Simulation summary

Within r²SCAN+rVV10, AuSb₂O₆ (space group P-1) is found to have a volume per atom of 11.9 Å³/atom. Within r²SCAN, HfZrCo4Si2 (space group P3m1) is found to have a volume per atom of 12.9 Å³/atom. Al₄Ni₃NaO₁₂ (space group C2/m) was studied in r²SCAN, where its theoretical density equals 3.98 g/cc and its cohesive energy equals 5.33 eV per atom. Within r²SCAN+rVV10, CoFeC₂N₆H₁₂S₄ (space group P1) (remark: the magnetic order is undecided) is found to have a highest magnetic moment on any atom of 3.27 μ_B, a saturation magnetization of 0.04 T and a min(E_non-FM) − EFM of -276 meV per magnetic atom. In the lab, NiSb (P63/mmc) shows a volume of 17.22 Å³/atom (diffraction). breithauptite (NiSb) was studied in r²SCAN, where its volume per atom equals 17.1 Å³/atom. Within r²SCAN, Ti₃Fe₂N₃ (space group I4/mmm) (remark: the magnetic order is undecided) is found to have a highest magnetic moment on any atom of 2.61 μ_B, a saturation magnetization of 0.00 T, a Fermi-level spin polarization magnitude of 0.00 % and a min(E_non-FM) − EFM of -3.9 meV per magnetic atom. Within HSE06, CaCO₃ (space group P2₁/c) is found to have a calculated Eg (direct) of 7.89 eV. VAl₂O₄ (space group I-42d) (gap: HSE06, wavelength: 589, thickness: 500) was studied in r²SCAN with independent particles and HSE06's gap, where absorption reaches 1 per μm (remark: 0.96 eV above the gap), where its photon energy at which the absorption coefficient reaches 1 μm⁻¹ equals 3.42 eV.